Calculations on ZrSn2S3Se3 in P3m1 with DFT (LDA) yield a hole eff. mass (directional harmonic avg.) of 0.557 m0.
With DFT-PBEsol, we obtain for tetragonal Hf₃VC₂N₂ in P4mm a total magnetic moment per atom of 0.05 μB per atom.
With DFT-PBEsol, we obtain for tetragonal Li₂BaSnO₄ in I4̄2m (remark: doubtful) a hole eff. mass (directional harmonic avg.) of 1.410 m0.
Calculations on tetragonal Ba₄Sc₄As₃P in I4mm with DFT-PBEsol yield a ΔHf of -0.97 eV/atom.
With DFT (r2SCAN), we obtain for MoRuNiAl in F-43m a volume of 13.5 Å3/atom.
Calculations on orthorhombic TiTaAgAl in Pmmm with hybrid DFT (HSE06) yield a softest optical mode frequency at q = 0 (negative if unstable) of 128.2 cm-1.
With DFT-PBEsol, we obtain for orthorhombic PdPt₃S₄ in Fmmm a bulk modulus B0 of 140 GPa.
With hybrid DFT (HSE06), we obtain for Pd2CuIn in P4/mmm (remark: doubtful: it includes the strain energy of another functional's geometry) a ΔHf of -0.57 eV/atom.
Calculations on cubic Ti₂TaCd in Fm3̄m with MACE-MPA-0 (machine-learned potential) yield a Voigt–Reuss–Hill shear modulus of 40.35 GPa, an isotropic Young's modulus in the Voigt–Reuss–Hill (VRH) scheme of 108.7 GPa, an elastic constant C11 of 146.5 GPa, an elastic constant C12 of 104.2 GPa, an elastic constant C44 of 62.08 GPa and a Hill-averaged Poisson ratio of 0.347.
Calculations on tetragonal AlB₂N₃ in I4̄m2 (at 12 GPa) with QSGW yield a calculated band gap of 5.39 eV.
With DFT (LDA), we obtain for orthorhombic YGa₂ in Cmcm a calculated band gap of 0.00 eV. Experimentally, YGa2 (C32, P6/mmm) has a band gap of 0 eV (a metal, no gap).
Calculations on Y2GaSi2 in P4/mbm with DFT (r2SCAN) (remark: doubtful: the k-mesh, or the interpolation on it, may be too coarse) yield an electronic density of states near the Fermi level (within about 0.2 eV) of 0.364 states/eV per atom.
Calculations on orthorhombic HgZn₄S₃Te₂ in Imm2 with hybrid DFT (HSE06) yield a calculated min. direct gap of 1.279 eV.
Calculations on tetragonal V₂Fe₃Al in P4/mmm with DFT (LDA) yield an electronic density of states near the Fermi level (within about 0.4 eV) of 1.009 states/eV per atom, an electron spin polarization in an energy window around EF of 21.62 % and a largest atomic spin magnetic moment of 0.656 μ_B.
With HSE12, we obtain for monoclinic CdMg₂Zn₂STe₄ in Cm an electron effective mass of 0.17 m0.
With WC, we obtain for tetragonal Pd₅SnSi in P4/mmm a calculated band gap of 0.00 eV.
Calculations on orthorhombic InGaPAs in Pmm2 (on the lattice of InAlPAs) with hybrid DFT (HSE06) yield a calculated min. direct gap of 1.145 eV.
With DFT (r2SCAN), we obtain for rhombohedral Zr₂VAl₃ in R3̄m (-1.2% uniaxial strain along [0001]) a lattice parameter a of 5.323 angstrom, a lattice parameter c of 12.90 angstrom, a density of 4.945 g/cc, a ⟨dNN⟩ of 2.784 angstrom, a minimum first-shell distance around V of 2.643 angstrom and a d_max from V to its first coordination shell of 2.643 angstrom.
With MS1, we obtain for monoclinic W₂MoS₅Te in Cm a hole eff. mass (directional harmonic avg.) of 0.869 m0.
Calculations on rhombohedral Cd₅S₃Te₂ in R3m with DFT (r2SCAN) (remark: doubtful: the gap is so narrow that the bands may be inverted) yield an electron effective mass of 0.10 m0.
Calculations on tetragonal NaInI₄ in I4̄ with DFT (r2SCAN) yield a volume of 49.7 Å3/atom. Experimentally, NaInI4 (P21/c) has a volume of 42.34 Å³/atom (diffraction).
With PET-OMAD-S (machine-learned potential), we obtain for α-quartz SiO₂ a volume of 12.9 Å3/atom. In experiments on it, the volume is 12.58 Å³/atom (298 K, diffraction).
With WC, we obtain for Ni10SnSb in C2/m an electronic density of states near the Fermi level (within about 0.4 eV) of 1.393 states/eV per atom.
With r²SCAN+rVV10, we obtain for AlB3N4 in Cm (+1.6% uniaxial strain along [100]) a volume of 8.6 Å3/atom.